Calculated properties

1. Au2HPS4 in P1, (001) plane strained biaxially by +1%: PET-OMat-S+D3(BJ) (machine-learned potential) volume 20 Å³ per atom
2. Ti2AlN MAX phase, -1% uniaxial strain parallel to [1-100]: MACE-MPA-0 (machine-learned potential) lowest optical phonon at the zone centre (negative if imaginary) 102.2 cm⁻¹
3. hcp Ag in P63/mmc, -2% biaxial strain in the (11-20) plane: r2SCAN volume 17 Å³ per atom; vs measured: unstrained Ag (P63/mmc): volume = 17.81 Å³/atom (diffraction)
4. TiW2Sn in Ama2: PBEsol (remark: doubtful) electron-phonon coupling constant λ 0.247, electrons' mean free path at 300 K 6.042 nm
5. Fe2O3 in R-3c: PET-OMat-S (machine-learned potential) lowest optical phonon at the zone centre (negative if imaginary) 167.9 cm⁻¹
6. Cu3Si in Pm-3m: r²SCAN+D3(BJ) calculated band gap 0.0 eV
7. InBiS2 in P2/c, in the AlBiS2 lattice: OFR2 calculated band gap 0.0 eV
8. LaNi2P2 in I4/mmm: MACE-MPA-0 (machine-learned potential) (remark: without LO-TO splitting) highest zone-center phonon 296 cm⁻¹
9. CdHgSeTe in Pm: PET-OMat-S (machine-learned potential) formation energy -0.3 eV per atom
10. LiPbSb in F-43m: LDA (remark: without LO-TO splitting) highest zone-center phonon 191 cm⁻¹
11. Ba2In2O5 in P4/mmm: PBEsol (remark: doubtful: the gap is so narrow that the bands may be inverted) electron effective mass 0.16 electron masses
12. W2RuAg in Cmmm: PBEsol (remark: without LO-TO splitting) highest zone-center phonon 242 cm⁻¹
13. MgCa2F6 in P-31m, -3% uniaxial strain parallel to [0001]: r2SCAN calculated smallest direct gap 7.566 eV
14. rhombohedral LaGaO3: r2SCAN mean electronic relative permittivity 4.647, long-wavelength refractive index (mean over directions) 2.156, birefringence (extraordinary less ordinary index) -0.052
15. PtCuTe4 in P2/m: vdW-DF2 volume 29 Å³ per atom
16. BaSiF6 in Fm-3m, +1.5% biaxial strain in the (001) plane: PBEsol (remark: without LO-TO splitting) highest zone-center phonon 687 cm⁻¹
17. PbSbO2F in P2_1/m: HSE06 electron effective mass 0.61 electron masses
18. H6O2ICl in R3m, -3% biaxial strain in the (0001) plane, other dimensions held: rVV10 (remark: without LO-TO splitting) highest zone-center phonon 2908 cm⁻¹
19. Lu3GaN in Pm-3m, on the lattice of Sc3GaN: SCAN density of states within about 0.2 eV of the Fermi level 0.286 states/eV per atom
20. TaTiNb4Si4 in P4/m, +1% biaxial strain in (001), no Poisson relaxation: TPSS density of states within about 0.2 eV of the Fermi level 0.562 states/eV per atom
21. LiVTe2 in P6_3/mmc: r2SCAN volume 22 Å³ per atom
22. Sr2RuGa in R3m, (0001) plane strained biaxially by -0.75%: MS-PBEl density of states within about 0.2 eV of the Fermi level 0.787 states/eV per atom, mean Fermi velocity 3.858 10⁵ m/s, energy relative to the unstrained cell 1.249 meV/atom, mean in-plane stress, positive in tension -0.794 GPa
23. Ag2HgHfSTe3 in Cm: r2SCAN formation energy -0.4 eV per atom
24. KNaPbHgCl6 in R3: HSE06 calculated band gap 3.1 eV